Calculated properties

compound & symmetry & system & theory & remark & result & expt. \\
\hline
orthorhombic Nb₃In & Cmmm & - & WC & doubtful & average vF 4.289 10⁵ m/s & - \\
monoclinic HfMoSn₂S₈ & C2/m & at a pressure of 1 GPa & PBEsol & - & minimum optical phonon frequency ω_min at the Γ point (imaginary modes negative) -47.75 1/cm & - \\
Cu2O & Pn-3m & - & SOGGA & - & cell volume per atom 12.5 Å³/atom & volume 12.97 Å³/atom (diffraction) \\
YCuSe2 & Pnma & - & r²SCAN+D3(BJ)-ATM & - & orientationally averaged effective hole mass (harmonic average) 0.493 m_e & - \\
cubic InNbCu₄ & F4̄3m & - & HSE06 & without LO-TO splitting & highest-frequency Γ mode without LO–TO splitting 305 1/cm & - \\
orthorhombic Lu₂S₂Te & Immm & - & PBEsol & - & bulk modulus B 51 GPa & - \\
YTi2N3 & I4/mmm & at 6 GPa & HSE06 & - & minimum optical phonon frequency ω_min at the Γ point (imaginary modes negative) 199.4 1/cm & - \\
tetragonal CaIrPtSi₂ & I4̄m2 & - & LDA & - & cell volume per atom 16.2 Å³/atom & - \\
tetragonal B₂NAs & P4̄m2 & at a pressure of 5 GPa & GFN1-xTB (tight binding) & - & cell volume per atom 9.4 Å³/atom & - \\
trigonal RbNaPtC₂ & P3m1 & - & LDA & - & formation energy 0.05 eV per atom & - \\
cubic Au₃As & Pm3̄m & - & r²SCAN & - & highest zone-center phonon frequency of the computed cell 229.7 1/cm & - \\
tetragonal potassium oxide (K₂O) & P4₂/mnm & - & r²SCAN & - & calculated energy gap 0.97 eV & - \\
AsScSeTe2 & R-3m & - & rVV10 & - & cell volume per atom 28.3 Å³/atom & - \\
InAlAsSb & P3m1 & - & B3LYP & - & calculated minimum vertical band gap 0.905 eV & - \\
monoclinic Cs₂KInCl₄ & P2/m & - & PBEsol & - & effective mass of electrons 0.63 m_e & - \\
orthorhombic Sc₃As₂S & Immm & - & PET-OMAD-S (machine-learned potential) & without LO-TO splitting & highest-frequency Γ mode without LO–TO splitting 291 1/cm & - \\
monoclinic Ge₄C & C2/m & - & r²SCAN & - & formation energy 0.37 eV per atom & - \\
monoclinic ZnCdSn₃O₈ & Cm & +1.5% uniaxial deformation along [010], cell otherwise fixed & PET-MAD-S 1.6 (machine-learned potential) & - & elastic strain energy 2.461 meV per atom; uniaxial normal stress (compression negative) 4.056 GPa & - \\
rhombohedral GaP₃ & R3̄m & - & r²SCAN & - & mean density of states in a window of roughly ±0.2 eV centred on EF 0.117 states/eV per atom & - \\
tetragonal TaAgAl₂ & P4/mmm & - & r²SCAN & - & mean density of states in a window of roughly ±0.2 eV centred on EF 0.243 states/eV per atom; average vF 6.306 10⁵ m/s; directionally averaged bare plasma frequency 4.400 eV; Drude plasma frequency for light polarized in the basal plane 4.547 eV; bulk resistivity × MFP, directional mean 18.35 10⁻¹⁶ Ω m²; (ρλ)_ab 17.05 10⁻¹⁶ Ω m² & - \\
tetragonal HfNbCu & P4/nmm & - & LDA & doubtful: it includes the strain energy of another functional's geometry & formation energy -0.09 eV per atom & - \\
monoclinic Ga₄AlAs₃N₂ & C2 & - & PBEsol & - & effective mass of electrons 0.07 m_e & - \\
tetragonal La₂NiP₂ & I4/mmm & (100)-plane biaxial strain: -1.5% & r²SCAN & - & mean density of states in a window of roughly ±0.2 eV centred on EF 0.261 states/eV per atom; elastic strain energy 4.558 meV per atom; mean in-plane stress (negative in compression) -1.984 GPa & - \\
cubic Sr₂Au & Fm3̄m & - & PET-OMAD-S (machine-learned potential) & without LO-TO splitting & highest-frequency Γ mode without LO–TO splitting 129 1/cm & - \\